Calculated properties

Q: What does GFN1-xTB (tight binding) give for intermetallic NbW7 (P4/mmm) (under 4 GPa pressure)?
A: The V/N is 16.5 Å³ per atom.

Q: What does r2SCAN give for calcium palladium oxide (CaPd4O8) (R-3m)?
A: The V/N is 14.1 Å³ per atom.

Task: estimate the r2SCAN result for TiNbAlC (P63mc).
Answer: V/N 14.2 Å³ per atom

Task: estimate the r2SCAN+D3(BJ) result for gallium selenide (Ga3Se4) (R-3m).
Answer: V/N 21.3 Å³ per atom

Task: estimate the HSE06 result for indium monoselenide (P41212).
Answer: V/N 37.2 Å³ per atom

Q: What does r2SCAN give for magnesium mercury zinc telluride (MgHg2Zn2Te5) (C222)?
A: The V/N is 32.3 Å³ per atom.

Task: estimate the r2SCAN result for Li2SrPH (Cmcm).
Answer: V/N 16.2 Å³ per atom

Q: What does HSE06 give for Sc5SeTe4 (R-3m)?
A: The V/N is 24.1 Å³ per atom.

Q: What does r2SCAN give for intermetallic Rh5Al3 (Cmmm)?
A: The V/N is 13.5 Å³ per atom.

Q: What does HSE06+D3(BJ) give for Mo2W2S5Te3 (P3m1)?
A: The V/N is 18.8 Å³ per atom.

Task: estimate the PBEsol result for intermetallic Zr4Ti4CuAg3 (Cm) ((010)-plane biaxial strain: -1.5%).
Answer: V/N 17.9 Å³ per atom

Q: What does Stillinger-Weber (force field) give for cadmium zinc telluride (CdZnTe2) (P3m1)?
A: The V/N is 31.0 Å³ per atom.

Q: What does PET-OMAD-S (machine-learned potential) give for ZnHg3STe3 (Pmm2)?
A: The V/N is 30.2 Å³ per atom.

Q: What does r2SCAN give for zinc-blende niobium nitride (under 1.5 GPa pressure)?
A: The V/N is 13.3 Å³ per atom.
When NbN (Fm-3m) at ambient pressure is measured, the volume is 10.57 Å³/atom (diffraction).

Task: estimate the r2SCAN result for Sr2OPo (P4/nmm).
Answer: V/N 28.3 Å³ per atom

Q: What does r2SCAN give for strontium molybdenum selenide (SrMoSe3) (Pm-3m)?
A: The V/N is 25.1 Å³ per atom.

Q: What does r2SCAN give for beryllium iron silicide (BeFe2Si) (Fm-3m)?
A: The V/N is 9.7 Å³ per atom.

Task: estimate the r2SCAN result for titanium niobium boride (Ti2Nb2B3) (R-3m).
Answer: V/N 13.1 Å³ per atom

Q: What does WC give for rhombohedral perovskite potassium niobate ((11-20)-plane biaxial strain: -3%)?
A: The V/N is 12.3 Å³ per atom.
In the lab, unstrained KNbO3 (P4mm) shows a volume of 12.98 Å³/atom (diffraction).

Q: What does r2SCAN+D3(BJ) give for C3Se8 (P-1) (under 1 GPa pressure)?
A: The V/N is 22.4 Å³ per atom.

Q: What does PBEsol give for cadmium manganese telluride (CdMnTe2) (Cm) ((001)-plane biaxial strain: -2%)?
A: The V/N is 31.0 Å³ per atom.

Q: What does PBEsol give for anatase-type tin dioxide?
A: The V/N is 13.7 Å³ per atom.
When SnO2 (P42/mnm) is measured, the volume is 11.91 Å³/atom (diffraction).

Q: What does PET-MAD-S 1.6+D3(BJ) (machine-learned potential) give for potassium cyanide (Cc) (under 1 GPa pressure) (remark: doubtful: it relaxed to a cell whose proportions differ from the given one's by over 8%)?
A: The V/N is 20.8 Å³ per atom.

Q: What does r2SCAN give for antimony selenide (R-3m) (under 2 GPa pressure)?
A: The V/N is 24.5 Å³ per atom.
Experimentally, Sb2Se3 (Pnma) at ambient pressure has a volume of 27.09 Å³/atom (diffraction).

Q: What does r2SCAN give for YFe2GeP (I4mm) (+2.4% [110] uniaxial strain)?
A: The V/N is 14.9 Å³ per atom.

Task: estimate the r2SCAN result for potassium lanthanum phosphide (KLaP) (Imm2) (under 6 GPa pressure).
Answer: V/N 26.2 Å³ per atom

Task: estimate the PET-OMat-S (machine-learned potential) result for intermetallic HfZrZn2Ga4 (I4/mmm).
Answer: V/N 16.8 Å³ per atom

Q: What does r2SCAN+rVV10 give for intermetallic AlAg3 (Pm-3m)?
A: The V/N is 16.4 Å³ per atom.

Task: estimate the optPBE-vdW result for intermetallic Zr2NbW8 (C2/m) (under 6 GPa pressure).
Answer: V/N 16.8 Å³ per atom

Task: estimate the r2SCAN result for Pb2Sn6Se7S (Cm).
Answer: V/N 28.1 Å³ per atom

Task: estimate the r2SCAN result for CaSrTi2O6 (I-42m) (at 4 GPa).
Answer: V/N 11.4 Å³ per atom

Task: estimate the LDA result for hexagonal diamond silicon (P63/mmc).
Answer: V/N 19.6 Å³ per atom
When Si (Fd-3m) is measured, the volume is 20.02 Å³/atom (298 K, diffraction).